{"formula": "Cs₂Se₃", "sg": "Cmc2₁", "case": "(100) surface plane, 8.1 Å thick layer", "xc": "PBEsol", "ionization potential [eV]": 4.35}
{"formula": "2H-WTe₂", "sg": "P6₃/mmc", "case": "ultrathin sheet, 3 layers thick", "xc": "MS2", "m_e* [m0]": 0.44}
{"formula": "Ge₂STe", "sg": "Cm", "xc": "WC", "calculated band gap E_g [eV]": 0.63}
{"formula": "chalcopyrite BeSiN2", "sg": "I-42d", "xc": "SevenNet-0 (machine-learned potential)", "E_form [eV per atom]": -1.27}
{"formula": "InGaAl2", "sg": "Pm", "xc": "r2SCAN", "mean atomic volume [Å^3/atom]": 19.2}
{"formula": "Y₂Si₂O₇", "case": "thin (110)-oriented layer, thickness of about 11 Å, with substitution of the outermost O by Se", "xc": "PBE", "CBM depth below vacuum [eV]": 2.53}
{"formula": "Zr₃Hf₃N₄O₆", "sg": "Cm", "case": "neutral vacancy on the O sublattice (site 2 of 6), 32 atoms per supercell, pure elements as reference", "xc": "r2SCAN", "remark": "doubtful", "formation enthalpy [eV]": 6.87}
{"formula": "TiRe2", "sg": "P63/mmc", "xc": "revTPSS", "remark": "doubtful: it includes the strain energy of another functional's geometry", "E_form [eV per atom]": -0.17}
{"formula": "MoN", "sg": "P31c", "case": "neutral O interstitial, 48-atom cell, N-rich", "xc": "LDA", "formation enthalpy [eV]": 3.17}
{"formula": "BiPt₂Y₂Sb", "sg": "R3m", "case": "(112̄0) surface plane, 9.4 Å thick layer", "xc": "PBE", "surface energy [J m⁻²]": 1.04}
{"formula": "Sc₃B₂Al₃N₈", "sg": "Pm", "xc": "PET-OMat-S (machine-learned potential)", "E_form [eV per atom]": -1.18}
{"formula": "Sn₂GeSiO₈", "sg": "Imm2", "xc": "LDA", "orientationally averaged effective hole mass (harmonic average) [m0]": 1.396}
{"formula": "NbHf₃N₄", "sg": "Pm3̄m", "case": "Zr incorporated on the Hf sublattice, doped with 8.33% zirconium", "xc": "PBE", "unit cell dimension a [Å]": 4.519, "average distance from the impurity site to the 6 nearest atoms [Å]": 2.295, "lattice volume change on a per-atom basis [%]": 0.277}
{"formula": "modified-fluorite RuO₂", "case": "Cl incorporated on the O sublattice, on 1 of 16 sublattice sites", "xc": "r2SCAN", "remark": "doubtful: the average over energy may be far from the value at the Fermi level itself, and can even change the other way", "density of states within about 0.4 eV of the Fermi energy [states/eV per atom]": 0.477}
{"formula": "GaInSSe", "case": "ultrathin sheet", "xc": "BLYP", "remark": "doubtful", "ionization potential [eV]": 5.80}
{"formula": "Al3Ga2P3As2", "sg": "Cm", "xc": "B3LYP", "calculated band gap E_g [eV]": 2.83}
{"formula": "Ga₂InScO₆", "sg": "R3", "case": "neutral vacancy on the Ga sublattice (site 2 of 2), simulation box of 40 atoms", "xc": "SCAN", "M_tot per cell [μ_B]": 3, "maximum local spin moment [μ_B]": 0.544}
{"formula": "Ag₂GeS₃", "sg": "Cmc2₁", "xc": "LDA", "remark": "doubtful: it includes the strain energy of another functional's geometry", "E_form [eV per atom]": -0.25, "experiment": "formation enthalpy -198 kJ/mol (298 K, EMF)"}
{"formula": "WC-type TaC", "sg": "P6̄m2", "case": "(112̄0) surface plane, 6.0 Å thick layer", "xc": "PBE", "work function [eV]": 4.00, "experiment": "TaC (Fm-3m): work function 3.93 eV (298 K)"}
{"formula": "AlN", "case": "C incorporated on the N sublattice, on 1 of 18 sublattice sites", "xc": "r2SCAN", "maximum local spin moment [μ_B]": 0.313}
{"formula": "InSe", "sg": "R3m", "xc": "HSE06@PBE", "calculated band gap E_g [eV]": 0.90, "experiment": "band gap 1.25 eV (γ, single crystal, 298 K, PL peak energy, exfoliated multilayer flake about 20 nm thick, photoluminescence)"}
{"formula": "AuZn", "sg": "P63/mmc", "case": "(10-10) surface, 6.8 Å film", "xc": "rev-vdW-DF2", "remark": "doubtful: it includes the strain energy of another functional's geometry", "surface energy [J m⁻²]": 0.86}
{"formula": "GeS", "case": "ultrathin sheet", "xc": "SevenNet-l3i5 (machine-learned potential)", "highest zone-center phonon frequency of the computed cell [cm^-1]": 267.5}
{"formula": "AgCa", "sg": "Cmcm", "xc": "PBEsol", "density of states within about 0.2 eV of the Fermi energy [states/eV per atom]": 0.584, "average electron speed at the Fermi level [10⁵ m/s]": 5.385}
{"formula": "MoWTe₄", "sg": "P6̄m2", "case": "Sb incorporated on the Te sublattice (next to 3 W), on 1 of 16 sublattice sites", "xc": "rVV10", "ΔE_sub [eV]": 1.11}
{"formula": "In4Al2As5Sb", "sg": "Cm", "case": "neutral Sb-on-As antisite (site 4 of 5), 36-atom cell, from the pure elements", "xc": "revPBE", "remark": "doubtful: it includes the strain energy of another functional's geometry", "formation enthalpy [eV]": 0.84}
{"formula": "SnZnI₄Br₂", "case": "ultrathin sheet", "xc": "HSE06@PBE", "calculated band gap E_g [eV]": 2.03}
{"formula": "MgCuAl2", "sg": "Cmcm", "case": "Au substituting for Cu, 12.5% Au", "xc": "r2SCAN", "unit cell dimension a [Å]": 3.994, "b lattice parameter [Å]": 9.256, "c-axis lattice parameter [Å]": 7.091, "average distance from the impurity site to the 9 nearest atoms [Å]": 2.666, "lattice volume change on a per-atom basis [%]": 1.291}
{"formula": "inverse Heusler RuMn₂Si", "sg": "F4̄3m", "xc": "rev-vdW-DF2", "remark": "doubtful", "magnetic moment per atom [Bohr magnetons per atom]": 0.50}
{"formula": "InN", "sg": "F4̄3m", "xc": "LDA", "mean atomic volume [Å^3/atom]": 15.4, "experiment": "InN (P63mc): volume 15.39 Å³/atom (diffraction)"}
{"formula": "NbTaC₂", "sg": "R3̄m", "case": "(101̄0) surface plane, 4.5 Å thick layer", "xc": "r2SCAN", "remark": "doubtful: it includes the strain energy of another functional's geometry", "surface energy [J m⁻²]": 3.61}
{"formula": "Sn₅Ba", "sg": "P6/mmm", "xc": "PBEsol", "remark": "doubtful", "density of states within about 0.4 eV of the Fermi energy [states/eV per atom]": 0.424}